Calculated properties

Task: estimate the hybrid DFT (HSE06) result for BiMg₂N (Pnma).
Answer: E_f -0.31 eV per atom

Q: What does DFT (r2SCAN) give for MnSnB₂O₆ (R3̄)?
A: The E_f is -2.28 eV per atom.

Q: What does DFT (r2SCAN) give for Sn₃Pt₁₂Mn (P4/mmm)?
A: The E_f is -0.42 eV per atom.

Task: estimate the r²SCAN+rVV10 result for SnTa2O6 (C2/c).
Answer: E_f -2.79 eV per atom

Q: What does optB86b-vdW give for 1T-PdSe2 (P-3m1)?
A: The E_f is -0.30 eV per atom.

Task: estimate the r²SCAN+rVV10 result for CdMgPo₂ (R3m).
Answer: E_f -0.51 eV per atom

Q: What does DFT (r2SCAN) give for LiSi₂N₃ (Cmc2₁)?
A: The E_f is -1.32 eV per atom.

Q: What does DFT (r2SCAN) give for OsNbB (Pbam)?
A: The E_f is -0.59 eV per atom.

Q: What does DFT (r2SCAN) give for famatinite Cu₃SbS₄?
A: The E_f is -0.31 eV per atom.
As measured, it has a formation enthalpy of -248 kJ/mol, or -0.321 eV/atom (powder, 298 K, EMF).

Task: estimate the r²SCAN+U result for TiNi₄GeO₈ (Immm).
Answer: E_f -1.76 eV per atom

Q: What does DFT (r2SCAN) give for delta′-LiAl3 (Pm-3m)?
A: The E_f is -0.08 eV per atom.

Q: What does DFT (r2SCAN) give for In₂CuSe₃I (Cm)?
A: The E_f is -0.59 eV per atom.

Q: What does r²SCAN+rVV10 give for Bi₂Tl₂La (Cmcm)?
A: The E_f is -0.53 eV per atom.

Q: What does DFT (PBEsol) give for Hf3Co2In3 (P-62m)?
A: The E_f is -0.35 eV per atom.

Q: What does DFT (r2SCAN) give for SmSbS (P4/nmm)?
A: The E_f is -1.68 eV per atom.

Q: What does hybrid DFT (HSE06) give for Be₂ZnTe₃ (Cc)?
A: The E_f is -0.53 eV per atom.